DFT results

Crystal; Space group; Case; measured; Functional; Remark; Result
C11b molybdenum digermanide; -; -0.8% strain applied along the [110] axis; unstrained MoGe2 (phase not stated): band gap 0 eV (metallic, no gap); PBEsol+DMFT; -; computed VBM–CBM gap 0.00 eV
Sc₂N₃; P3̄m1; -; -; PBEsol; -; V/N 11.3 Å³ per atom
alpha-ThSi2-type lanthanum disilicide; -; -; formation enthalpy -183 kJ/mol (298 K); PET-MAD-S 1.6 (machine-learned potential); -; ΔEf -0.70 eV/atom
UCd₂O₅; C2/c; biaxially strained by +3% in the (001) plane, cell otherwise fixed; -; r2SCAN; -; avg. NN distance rNN 2.110 Å
Y₃GaO₆; Cmc2₁; -1% isotropic strain within the (001) plane; -; r2SCAN; -; average electron effective mass 0.48 m_0
CoSc₂O; R3̄m; -1% strain applied along the [0001] axis; -; HSEsol; -; computed VBM–CBM gap 0.00 eV
TaAuGa₂; P4/mmm; -; -; PBEsol; -; "elastic tensor component C13 127.8 GPa; elastic tensor component C33 218.3 GPa; elastic tensor component C44 53.03 GPa; Hill-averaged Poisson ratio 0.365; polycrystalline P-wave velocity 4.138 km/s; transverse elastic wave velocity in the polycrystal 1.909 km/s"
NaLiGeTeO₆; R3; in the unit cell of NaLiTiTeO₆; -; HSE06; -; "computed minimum direct energy gap 4.995 eV; median energy of optical excitations 11.72 eV"
In₇Pb₅; Pmm2; +2.25% isotropic strain within the (001) plane; -; r2SCAN; -; V/N 28.9 Å³ per atom
Au; Fm-3m; +1.2% uniaxial strain along [110]; unstrained Au (Fm-3m): volume 16.96 Å³/atom (diffraction); PET-OMat-S (machine-learned potential); -; V/N 17.9 Å³ per atom
HfTi₃Si₂C₆; P3m1; -; -; HSE06; -; computed VBM–CBM gap 1.35 eV
HfCrCN; P3m1; -; -; PBEsol+DMFT; not the ground state; computed VBM–CBM gap 0.00 eV
KAgHgS2; C2/m; -1.5% biaxial strain in the (010) plane; -; HSE06; -; V/N 27.4 Å³ per atom
ZrSn₃S₅Te₃; P3m1; -; -; rev-vdW-DF2; -; V/N 26.2 Å³ per atom
Rh₃NiAl₆; Amm2; pressurized to 4 GPa; -; r2SCAN; -; computed VBM–CBM gap 0.00 eV
AlIn₃Ga₄N₆Sb₂; Pm; -; -; r2SCAN; -; DOS within ~0.4 eV of EF 0.169 states/eV per atom
MgZrPt₄Ga₂; Amm2; biaxially strained by +3% in the (001) plane, cell otherwise fixed; -; r2SCAN; -; "avg. NN distance rNN 2.666 Å; shortest Zr nearest-neighbour distance 2.896 Å; longest Zr–X distance (X = first-shell neighbor) 2.976 Å"
Mg₂Ga; P6̄2c; pressurized to 8 GPa; -; AM05; -; DOS within ~0.4 eV of EF 0.310 states/eV per atom
ordered AlSb₀.₈₇₅As₀.₁₂₅; Fmm2; -; -; r2SCAN; -; ΔEf -0.29 eV/atom
wurtz-kesterite copper zinc silicon sulfide; -; -; Cu2ZnSiS4 (Pmn21): volume 18.26 Å³/atom (296 K, diffraction); HSE06; -; V/N 18.4 Å³ per atom
Nb2ZrGeO8; I-42m; -; -; revTPSS; doubtful: it includes the strain energy of another functional's geometry; ΔEf -2.38 eV/atom
Sn5GePb4; Cm; -; -; optPBE-vdW; -; DOS within ~0.2 eV of EF 0.184 states/eV per atom
Zr₂Ta₂NbCo; C2/m; -; -; PET-OMat-S (machine-learned potential); -; B0 152 GPa
C₅₂H₃₂N₆; P1̄; pressurized to 1 GPa; -; rVV10; without LO-TO splitting; highest phonon wavenumber at q = 0 (without LO–TO splitting) 3177 cm⁻¹